Simulation summary

At the DFT-r2SCAN level, La4Ti5Te3O24 (space group P1) shows a volume of 13.4 A^3/atom.
According to r2SCAN+U+rVV10, KAgMnI4 (space group I-4) has a volume of 39.0 A^3/atom.
At the r2SCAN+U level, GdCrRuO6 (space group Cc) shows a volume of 12.2 A^3/atom.
According to DFT-r2SCAN, CaGaAl (space group P6_3mc) has a volume of 21.6 A^3/atom.
At the DFT-r2SCAN level, EuGdV2O8 (space group I-4m2) shows a volume of 13.8 A^3/atom.
According to r2SCAN+U, MgThNpO6 (space group P-31c) has a volume of 14.1 A^3/atom.
According to DFT-r2SCAN, MnPd14Zn (space group Amm2) has a volume of 14.8 A^3/atom.
According to DFT-r2SCAN, Rb3IO4 (space group Imm2) has a volume of 21.8 A^3/atom.
At the DFT-r2SCAN level, Na3Mn2TiSe6 (space group C2/m) shows a volume of 21.6 A^3/atom.
At the DFT-r2SCAN level, InGa3Bi (space group C2/m) shows a volume of 23.8 A^3/atom.
At the r2SCAN+rVV10 level, NaPu2Br6 (space group R3) shows a volume of 34.4 A^3/atom.
According to r2SCAN+rVV10, RbCoNpS3 (space group P21/m) has a volume of 25.9 A^3/atom.
At the DFT-r2SCAN level, La2Cu4ZnGe3 (space group P-4m2) shows a volume of 18.0 A^3/atom.
At the DFT-r2SCAN level, LaNiSiH (space group P4/nmm) shows a volume of 16.1 A^3/atom.
According to r2SCAN+rVV10, In2Sn2Te5 (space group C2/m) has a volume of 35.9 A^3/atom.
At the r2SCAN+rVV10 level, Ba2RhP (space group Amm2) shows a volume of 28.3 A^3/atom.
According to r2SCAN+U, Ca3Fe2Hf2SiO12 (space group I4_1/acd) has a volume of 12.5 A^3/atom.
At the DFT-r2SCAN level, Sc2HfCuAu2Zn3 (space group Amm2) shows a volume of 17.3 A^3/atom.
According to DFT-r2SCAN, Hf6Rh7Ga16 (space group Fm-3m) has a volume of 15.8 A^3/atom.
According to r2SCAN+rVV10, CsSbSe2 (space group P2_1/c) has a volume of 35.2 A^3/atom. As measured, CsSbSe2 (P21/c) has a volume of 35.65 Å³/atom (diffraction).
According to DFT-r2SCAN, Sr4Mg3Ir2 (space group C2/m) has a volume of 30.1 A^3/atom.
According to DFT-r2SCAN, Na2CaGe (space group Pmmn) has a volume of 26.4 A^3/atom.
At the DFT-r2SCAN level, Hf3Mn2Si4 (space group C2/m) shows a volume of 15.7 A^3/atom.
According to r2SCAN+U, La5CoRe3O16 (space group P-1) has a volume of 12.9 A^3/atom. Experimentally, it has a volume of 12.95 Å³/atom (diffraction).